Crystal & Space group & Functional & Remark & Formation energy [eV per atom] & experiment \\
\hline
RbCa$_2$V$_3$O$_{10}$ & P4/mmm & PBE+U & - & -2.66 & - \\
MgAuP & Pnma & PBEsol & doubtful: it includes the strain energy of another functional's geometry & -0.34 & - \\
Li$_3$CuF$_6$ & R$\bar{3}$ & PBE & - & -2.35 & - \\
Hf$_2$ZrTiO$_8$ & P$\bar{4}$2m & PBE & doubtful: it includes the strain energy of another functional's geometry & -3.28 & - \\
GeSi$_2$N$_4$ & Pm & PET-OMat-S (machine-learned potential) & - & -0.78 & - \\
Hf$_4$S$_5$Se$_3$ & Cm & MACE-MPA-0 (machine-learned potential) & - & -1.48 & - \\
Ca$_3$AsF$_3$ & Pm$\bar{3}$m & r2SCAN & - & -2.79 & - \\
Ga2AlBi3 & I-4m2, no. 119 & r2SCAN & doubtful: it includes the strain energy of another functional's geometry & -0.01 & - \\
yttrium tantalate & P2$_1$ & SCAN & doubtful: it includes the strain energy of another functional's geometry & -3.52 & YTaO4 (M' monoclinic, P2/c): formation enthalpy = -2067 kJ/mol (powder, 298 K, oxide melt solution calorimetry with literature oxide enthalpies) \\
Na$_3$F$_2$Cl & C2/c & PBEsol & - & -2.35 & - \\
Ga$_7$AlP$_8$ & P3m1 & MACE-MPA-0 (machine-learned potential) & - & -0.45 & - \\
NbW$_3$ & R$\bar{3}$m & PBE & doubtful: it includes the strain energy of another functional's geometry & 0.47 & - \\
CuZn$_5$O$_6$ & P3m1 & SevenNet-l3i5 (machine-learned potential) & - & -1.25 & - \\
SnCdS$_2$ & R$\bar{3}$m & PBE & doubtful: it includes the strain energy of another functional's geometry & -0.44 & - \\
TaCoCr & P3m1 & RPBE & doubtful: it includes the strain energy of another functional's geometry & 0.18 & - \\
lanthanum disilicate & Fd$\bar{3}$m & PBEsol & - & -3.02 & - \\
L12 AuAg$_3$ & - & PBEsol & - & -0.05 & - \\
Fe$_5$Co$_3$ & Cmmm & LAK & doubtful: it includes the strain energy of another functional's geometry & -0.14 & - \\
Sr2CaMoO6 & I4/m & PBE & - & -2.80 & - \\
MgCdZn$_2$S$_4$ & P3m1 & PBEsol & - & -0.90 & - \\
GaAlNAs & R3m & PBE & - & -0.20 & - \\
FeCoPd$_2$ & Fm$\bar{3}$m & PBE & doubtful: it includes the strain energy of another functional's geometry & 0.14 & - \\
Cd$_2$SeTe & P3m1 & PET-OMat-S (machine-learned potential) & - & -0.53 & - \\
Mo2S3Se & P3m1 & LDA & - & -1.12 & - \\